First-principles data

WC predicts that ScAlPAs (Cc, no. 9) has an atomic volume of 23.9 Å³ per atom. DFT (LDA) gives VAg (P4/nmm) (at 16 GPa) an atomic volume of 13.5 Å³ per atom. DFT-PBEsol gives Ta2Ni (P4/nmm) an atomic volume of 15.3 Å³ per atom. In the lab, Ta2Ni (I4/mcm) shows a volume of 15.69 Å³/atom (diffraction). DFT (LDA) predicts that ScZrN (P-6m2, no. 187) has an atomic volume of 15.1 Å³ per atom. DFT-r2SCAN predicts that CaRh3Sn2 (P6mm, no. 183) has an atomic volume of 19.9 Å³ per atom. vdW-DF3-opt1 predicts that InAl3N2As2 (P3m1) (at 10 GPa) has an atomic volume of 16.1 Å³ per atom. rev-vdW-DF2 predicts that rock-salt PbSe (Fm-3m) (+0.5% biaxial strain in the (110) plane) has an atomic volume of 29.5 Å³ per atom. When unstrained PbSe (Fm-3m) is measured, the volume is 28.67 Å³/atom (298 K, diffraction). WC gives Ca3Ag2Zn (Cmmm) an atomic volume of 23.9 Å³ per atom. mBEEF gives PtNi2Ga (P4/mmm, no. 123) an atomic volume of 12.2 Å³ per atom. DFT-PBEsol predicts that Ta3Ru (Pm-3n, no. 223) has an atomic volume of 16.6 Å³ per atom. DFT-r2SCAN gives rock-salt InN (Fm-3m) (-1.6% biaxial strain in the (110) plane) an atomic volume of 12.3 Å³ per atom. In the lab, unstrained InN (P63mc) shows a volume of 15.39 Å³/atom (diffraction). SevenNet-0 (machine-learned potential) predicts that SnGe4S2Te3 (Cm, no. 8) (remark: doubtful: it relaxed to a cell whose proportions differ from the given one's by over 8%) has an atomic volume of 27.3 Å³ per atom. DFT-HSE06 predicts that ScZrW4 (F-43m, no. 216) ((111) biaxial strain, ε = -2.25%) has an atomic volume of 17.8 Å³ per atom. PET-OMAD-S (machine-learned potential) predicts that MgScInS4 (Imma) has an atomic volume of 21.4 Å³ per atom. DFT-r2SCAN predicts that Ti6GaO (R-3, no. 148) has an atomic volume of 15.0 Å³ per atom. DFT (LDA) gives CaCN2 (calcium cyanamide) (R-3m, no. 166) an atomic volume of 13.7 Å³ per atom. Measurements on it find a volume of 14.54 Å³/atom (diffraction). DFT-r2SCAN predicts that GdVO4 (gadolinium vanadate) (P4/nbm, no. 125) (uniaxially strained by -3% along [110]) has an atomic volume of 11.9 Å³ per atom. As measured, unstrained GdVO4 (I41/amd) has a volume of 13.86 Å³/atom (293 K, diffraction). PET-OMat-S (machine-learned potential) predicts that Cs4Na2Li2TeSe3 (Fmm2, no. 42) (P = 3 GPa) has an atomic volume of 30.0 Å³ per atom. DFT-PBEsol gives NaGaO2 (sodium gallate) (R-3m, no. 166) an atomic volume of 10.3 Å³ per atom. As measured, NaGaO2 (Pna21) has a volume of 13.12 Å³/atom (diffraction). DFT-PBEsol predicts that A15 Mo3Sn ((001) biaxial strain, ε = -1%) has an atomic volume of 16.0 Å³ per atom. DFT-HSE06 predicts that Sn2GeSi (C2) (+1.2% uniaxial strain along [100]) has an atomic volume of 27.8 Å³ per atom. DFT-HSE06 predicts that gamma-MoC (P-6m2) (+2% biaxial strain in the (0001) plane) has an atomic volume of 10.5 Å³ per atom. DFT-r2SCAN gives paramontroseite VO2 (Pnma) (+2% biaxial strain in the (001) plane) an atomic volume of 10.8 Å³ per atom. Measurements on unstrained VO2 (Pnma) find a volume of 11.21 Å³/atom (diffraction). DFT-HSE06 gives Nb2V2GeSi (P4mm, no. 99) an atomic volume of 14.8 Å³ per atom.